compound & case & functional & result & observed \\
\hline
face-centered cubic Pd & under 4.5 GPa & r2SCAN & a-axis lattice constant 3.882 angstrom; calculated density 12.08 g/cm³; mean distance to the closest neighbouring atom 2.745 angstrom; shortest Pd–neighbor distance in the first coordination shell 2.745 angstrom; longest Pd–neighbour distance in the first coordination sphere 2.745 angstrom; ΔV/V -2.242 % & Pd (Fm-3m) at ambient pressure: density 12.02 g/cm³ (at STP); Pd (fcc, Fm-3m) at ambient pressure: a = 3.89 Å (298 K) \\
α-MgSO$_4$ & - & r2SCAN & a-axis lattice constant 5.171 angstrom; unit-cell edge length b 7.874 angstrom; unit-cell parameter c 6.426 angstrom; calculated density 3.055 g/cm³; mean distance to the closest neighbouring atom 1.558 angstrom; shortest Mg–neighbor distance in the first coordination shell 2.003 angstrom & a = 5.175, b = 7.876, c = 6.495 Å (300 K, diffraction, on the paper's own axes), density 2.93 g/cm³ \\